Formula	Space group	Case	Functional	Remark	Volume [Å³ per atom]	observed
Al3Rh	P63/mmc, no. 194	-	DFT (PBEsol)	-	15.1	-
La2As	I4/mmm, no. 139	-	MACE-MPA-0 (machine-learned potential)	-	28.6	-
C14H16N2O6	P-1, no. 2	at 2 GPa	r²SCAN+D3(BJ)	-	7.7	C14H16N2O6 (P-1) at ambient pressure: volume = 9.51 Å³/atom (298 K, diffraction)
PdSe2	Pa-3, no. 205	-	BEEF-vdW	-	21.2	PdSe2 (Pbca): volume = 21.20 Å³/atom (diffraction)
antiperovskite Sr3GeO	Pnma, no. 62	-	CHGNet 0.3.0+D3(BJ) (machine-learned potential)	-	25.5	volume = 25.73 Å³/atom (diffraction)
Ir3Pt4Cu	P4/mmm	-	hybrid DFT (HSE06)	-	14.3	-
In4BAs3Sb2	R3m, no. 160	-	DFT (PBEsol)	-	27.4	-
C6H6Cl6FeO9Ru2	P-1, no. 2	at 1 GPa	rVV10	-	14.9	C6H6Cl6FeO9Ru2 (P-1) at ambient pressure: volume = 16.04 Å³/atom (120 K, diffraction)
Si3Se4	C2/m, no. 12	-	DFT (r2SCAN)	-	21.1	-
CuPt4NiCo4	Cm, no. 8	at 4.5 GPa	MACE-MPA-0 (machine-learned potential)	-	13.0	-
YbRbSe2	R-3m, no. 166	+0.5% biaxial strain in the (0001) plane	DFT (PBEsol)	doubtful: two programs disagree under PBEsol	29.8	-
HfPbK2Se4	P2/m, no. 10	-	hybrid DFT (HSE06)	-	28.9	-
Ni4Ti3	I4/mmm, no. 139	-	EAM (force field)	doubtful: it relaxed to a cell whose proportions differ from the given one's by over 8%	13.8	Ni4Ti3 (R-3): volume = 13.03 Å³/atom (293 K, diffraction)
Al5Pt	P-3m1, no. 164	-	DFT (PBEsol)	-	15.8	-
Fe2MnCrZr2	Cmcm, no. 63	-	PET-OMat-S (machine-learned potential)	-	14.5	-
Sn5Se6	R-3m, no. 166	-1% biaxial strain in the (0001) plane	rev-vdW-DF2	-	26.7	-
Re5Si	Cmmm	-	DFT (r2SCAN)	-	14.4	-
PbInAlMgO6	R3, no. 146	-	r²SCAN+rVV10	-	11.3	-
C2CuN2Se2	C2/m, no. 12	at 2 GPa	HSE06+D3(BJ)	doubtful	16.4	-
Al2In2PAs3	Cmm2, no. 35	+1.5% biaxial strain in the (001) plane	MACE-MPA-0 (machine-learned potential)	-	25.8	-
InNi2Y2	Immm, no. 71	-	DFT (PBEsol)	-	19.3	-
BaSF	C2/m, no. 12	-	DFT (r2SCAN)	-	22.7	volume = 22.68 Å³/atom (293 K, diffraction)
Mg2Cd3S3Te2	I-4m2, no. 119	-	DFT (PBEsol)	-	27.6	-
AlCuZr	Imma, no. 74	+1.5% uniaxial strain along [010]	PET-OMAD-S (machine-learned potential)	-	16.0	-
C22I14	C2/m	-	PET-MAD-S 1.6+D3(BJ) (machine-learned potential)	-	23.9	-
InLuH4F2	I4/mmm, no. 139	-	SevenNet-l3i5 (machine-learned potential)	-	17.5	-
Mg4CdS3Te2	Imm2, no. 44	-	PET-OMAD-S (machine-learned potential)	-	26.7	-
AgTi	Pm-3m, no. 221	-	PET-OMat-S (machine-learned potential)	-	17.7	AgTi (P4/mmm): volume = 17.17 Å³/atom (diffraction)
HIrS2	Pmn21, no. 31	-	r²SCAN+D3(BJ)	-	15.7	-
thortveitite-type Sc2Si2O7	-	-	PET-MAD-S 1.6 (machine-learned potential)	-	11.5	volume = 11.47 Å³/atom (diffraction)
C8H8BrNO2	P21, no. 4	at 4 GPa	r²SCAN+D3(BJ)-ATM	-	8.7	C8H8BrNO2 (P21) at ambient pressure: volume = 10.97 Å³/atom (296 K, diffraction)
Mg4Pd3In	P4/mmm	-	PET-MAD-S 1.6 (machine-learned potential)	-	17.0	-